Simulation summary

r2SCAN+rVV10 run on Ti2Mo2CN (I-4m2, tetragonal), (100) facet, 4.2 Å film (remark: doubtful: it includes the strain energy of another functional's geometry) finished: surface energy = 2.13 J m-2
LDA run on Pd2SbHg (Fm-3m, cubic) finished: average DOS within approximately ±0.4 eV of the Fermi level = 0.344 states/eV per atom
PBE run on HfTa2Mo2C5 (C2/m, monoclinic), neutral C_i, 30-atom cell finished: average DOS within approximately ±0.4 eV of the Fermi level = 0.363 states/eV per atom
PET-MAD-S 1.6 (machine-learned potential) run on Hf2CSi (Pmn2_1, orthorhombic), (100) facet, 9.6 Å film finished: surface energy = 2.60 J m-2
PBEsol run on ZrNbSn4S6Se6 (P3m1, trigonal) (remark: doubtful: it includes the strain energy of another functional's geometry) finished: energy relative to the composition-weighted average of NbSn2S3Se3 and ZrSn2S3Se3 in their P3m1 forms = 2.878 meV/atom
PBEsol run on niobium disilicide (P3_112, trigonal), Zr_Nb, 1 in 9 finished: average DOS within approximately ±0.4 eV of the Fermi level = 0.311 states/eV per atom
HSE06 run on corundum vanadium sesquioxide, F_O, 1 in 24 finished: M_tot per cell = 29 Bohr magnetons, maximum spin magnetic moment on a single atom = 1.610 Bohr magnetons
PBE run on In4AlP5 (I-4, tetragonal), (100) facet, 18.5 Å film finished: calculated VBM–CBM gap = 1.02 eV [observed: Al0.2In0.8P (P63mc): band gap = 1.8 eV (nanostructure, 300 K, broad cathodoluminescence peak assigned to the shell)]
PBEsol run on MnFe (P4/mmm, tetragonal), (110) facet, 3.4 Å film (remark: doubtful) finished: ⟨dNN⟩ = 2.232 Å, separation of the film's two opposite outermost atomic planes = 1.495 Å, min. internuclear distance = 2.214 Å
PBEsol run on wurtzite aluminum nitride (P6_3mc, hexagonal), (11-20) facet, 9.3 Å film finished: ionization energy = 5.90 eV [observed: AlN (P63mc): ionisation energy = 9.5 eV (air-exposed epitaxial film, unchanged after sputter and anneal, synchrotron ARUPS)]
PBE+D3(BJ) run on Sc2TeSe (P3m1, trigonal), I_Te (site 2 of 3), 1 in 9 finished: ΔE_sub = 0.56 eV
LDA run on Ga2Al2P3As (R3m, rhombohedral), (11-20) facet, 9.8 Å film finished: ionization energy = 5.52 eV